We ran r2SCAN+D4 on Zn2(SeO3)Cl2 (P21/c) and found that its volume is 18 Å^3/atom. In the lab, it shows a volume of 18.55 Å³/atom (123 K, diffraction). When Sc2CO (P4/mmm, tetragonal) is calculated with r2SCAN, the volume is 12 Å^3/atom. We ran r2SCAN+rVV10 on Pt3PbBi2 (R-3m, rhombohedral) and found that its volume is 25 Å^3/atom. When rubidium niobate (RbNbO3) (R3m, rhombohedral) is calculated with HSE06, the volume is 14 Å^3/atom. In the lab, RbNbO3 (P-1) shows a volume of 17.24 Å³/atom (diffraction). We ran r2SCAN+rVV10 on wurtzite CdTe (P63mc) and found that its volume is 35 Å^3/atom. Experiment gives CdTe (F-43m) a volume of 34.01 Å³/atom (diffraction). When Li5BCH2 (P-6m2) is calculated with r2SCAN, the volume is 10 Å^3/atom. When Zr11Ga5 (Amm2, orthorhombic) is calculated with r2SCAN, the volume is 21 Å^3/atom. We ran PBEsol on MgPd2Pb (Fm-3m, cubic) and found that its volume is 17 Å^3/atom. When YBeCCl (Pmmn, orthorhombic) is calculated with HSE06+D3, the volume is 15 Å^3/atom. We ran r2SCAN on CsTeF5 (P1) and found that its volume is 20 Å^3/atom. When LiCu4Br5 (Imm2, orthorhombic) is calculated with r2SCAN, the volume is 23 Å^3/atom. When Li2CdSnTe4 (I-4, tetragonal) is calculated with r2SCAN+rVV10, the volume is 33 Å^3/atom.